Simulation summary

Calculations on Cu3GaAl2Se6 in No. 5 with DFT (PBEsol) yield a computed maximum bandgap in the neighbourhood of the Fermi energy of 0.625 eV and a computed energy separation between the highest filled and lowest empty states of 0.625 eV.

Calculations on Sn substituting for In (next to 4 As) in In5As3S3 in Pm (1 in 15) with SCAN+rVV10 yield a computed maximum bandgap in the neighbourhood of the Fermi energy of 0.489 eV and a computed energy separation between the highest filled and lowest empty states of 0.000 eV.

With TASK, we obtain for an arsenic atom occupying an antimony lattice site (site 2 of 5) in BeSb2 in No. 15 (1 out of 32) a computed maximum bandgap in the neighbourhood of the Fermi energy of 0.554 eV and a computed energy separation between the highest filled and lowest empty states of 0.554 eV.

Calculations on neutral antisite indium on the aluminum sublattice (site 2 of 2) in In3Ga3Al2P8 in No. 6 (periodic cell with 32 atoms) with DSH yield a computed maximum bandgap in the neighbourhood of the Fermi energy of 2.029 eV and a computed energy separation between the highest filled and lowest empty states of 2.029 eV.

With rev-vdW-DF2, we obtain for a sodium atom occupying a tin lattice site in 1T-SnSe2 in No. 164 (1 out of 9) a computed maximum bandgap in the neighbourhood of the Fermi energy of 0.338 eV and a computed energy separation between the highest filled and lowest empty states of 0.000 eV. Experimentally, undoped SnSe2 (P-3m1) has a band gap of 1.23 eV (piezoreflectance and absorption).

With r²SCAN+rVV10, we obtain for an iridium atom occupying a palladium lattice site in Ba4PdP2 in No. 122 (1 out of 4) a computed maximum bandgap in the neighbourhood of the Fermi energy of 0.716 eV and a computed energy separation between the highest filled and lowest empty states of 0.000 eV.

Calculations on an antimony atom occupying a bismuth lattice site (6-fold site) in SrBi2TiO6 in No. 146 (1 out of 6) with HSE06 hybrid DFT yield a computed maximum bandgap in the neighbourhood of the Fermi energy of 3.490 eV and a computed energy separation between the highest filled and lowest empty states of 3.490 eV.

Calculations on In4Al3P4As3 in P1 with HSE06 hybrid DFT yield a computed maximum bandgap in the neighbourhood of the Fermi energy of 1.829 eV and a computed energy separation between the highest filled and lowest empty states of 1.829 eV.

Calculations on neutral antisite barium on the zirconium sublattice in BaZrSiO5 in No. 15 (periodic cell with 32 atoms) with r2SCAN meta-GGA yield a computed maximum bandgap in the neighbourhood of the Fermi energy of 3.420 eV and a computed energy separation between the highest filled and lowest empty states of 0.770 eV.

With HSE06 hybrid DFT, we obtain for ReSTe in I-4m2 a computed maximum bandgap in the neighbourhood of the Fermi energy of 0.578 eV and a computed energy separation between the highest filled and lowest empty states of 0.578 eV.

With r2SCAN meta-GGA, we obtain for a neutral In-on-As antisite (site 2 of 2) in InAl4As2Sb3 in Cm (30-atom cell) a computed maximum bandgap in the neighbourhood of the Fermi energy of 0.848 eV and a computed energy separation between the highest filled and lowest empty states of 0.000 eV.

Calculations on a niobium atom occupying a silicon lattice site in chalcopyrite MgSiP2 (1 out of 10) with HSE06 hybrid DFT (remark: doubtful) yield a computed maximum bandgap in the neighbourhood of the Fermi energy of 1.390 eV. In experiments on undoped MgSiP2 (chalcopyrite, I-42d), the band gap is 2.34 eV (UV-vis-NIR transmittance).